When B2CCe (R-3m) is measured, the volume is 11.85 Å³/atom (diffraction). When B₂CCe (No. 166) is calculated with DFT-r2SCAN, the atomic volume is 11.9 A^3/atom.

We ran DFT-r2SCAN on CaGeO₅Sn (No. 15) and found that its atomic volume is 12.9 A^3/atom.

Measurements on RbGeB3O7 (Pna21) find a volume of 12.83 Å³/atom (293 K, diffraction). We ran DFT-r2SCAN on RbGeB3O7 (Pna21) and found that its atomic volume is 12.9 A^3/atom.

We ran r2SCAN+rVV10 on Cu₂HgSe₂SnTe₂ (No. 5) and found that its atomic volume is 26.9 A^3/atom.